Simulation summary

Formula & Symmetry & Case & Method & Remark & Result & experiment \\
\hline
B2 FeCo & - & - & DFT-r2SCAN & - & DOS within ~0.2 eV of EF 0.386 states/eV per atom; spin polarisation near the Fermi level -28.41 %; highest spin magnetic moment among all atomic sites 3.046 μ_B & ordered moment 2.9 μB (for Fe, ordered alloy, neutron diffraction and magnetometer) \\
rhombohedral ordered Zr0.4Ti0.6N & No. 166 & -3% biaxial strain in the (0001) plane & MACE-MPA-0 (machine-learned potential) & - & V/N 10.3 A^3/atom & - \\
orthorhombic KNaGeAs2 & No. 46 & -1.5% biaxial strain in the (001) plane, other dimensions held & DFT-PBE & - & avg. NN distance rNN 2.771 Å; minimum distance from As to its nearest neighbors 2.475 Å; maximum first-shell bond length around arsenic 2.480 Å & - \\
PdPtSe2S2 & - & two-dimensional structure, +0.75% uniaxial strain along a shortest lattice vector & DFT-PBEsol & - & ionization potential 5.34 eV & - \\
cubic Cs2CdPbI6 & No. 225 & - & DFT (LDA) & - & bulk modulus K 25 GPa & - \\
alpha-MgH2 & P42/mnm & at 16 GPa & DFT-PBE & - & a-axis lattice constant 4.129 Å; cell length c 2.891 Å; calculated density 1.774 g/cm^3; avg. NN distance rNN 1.785 Å; minimum distance from Mg to its nearest neighbors 1.785 Å; maximum first-shell bond length around magnesium 1.838 Å & MgH2 (P42/mnm) at ambient pressure: density 1.45 g/cm³; MgH2 (rutile, tetragonal, P42/mnm) at ambient pressure: a = 4.517, c = 3.022 Å (300 K, synchrotron powder XRD) \\
Ag2CuAl & P3m1 & - & RPBE & - & DOS within ~0.2 eV of EF 0.210 states/eV per atom; ⟨vF⟩ 10.42 10⁵ m/s & - \\
NbNiAl2 & I-4m2 & - & PET-OMat-S (machine-learned potential) & - & V/N 14.8 A^3/atom & - \\
tetragonal AlPO4 & No. 82 & +1.2% uniaxial strain along [110] & MACE-MPA-0 (machine-learned potential) & - & lowest q = 0 optical phonon frequency ν_opt (minus sign if imaginary) 100.7 cm⁻¹ & - \\
cubic ordered AlSb0.75P0.25 & No. 215 & +2% uniaxial strain along [111] & DFT-PBEsol & doubtful & orientationally averaged electronic relative permittivity εr,∞ 11.56 & - \\
tetragonal BaLaCo2O6 & No. 123 & spins ferromagnetic & DFT-PBE & doubtful & total magnetic moment per atom 0.44 Bohr magnetons per atom & Ba0.5La0.5CoO3 (P4/mmm): saturation moment per atom 0.4 μB (5 K, SQUID magnetometry) \\
orthorhombic TiNiGe2 & No. 31 & - & PET-OMat-S (machine-learned potential) & - & E_form -0.32 eV/atom & - \\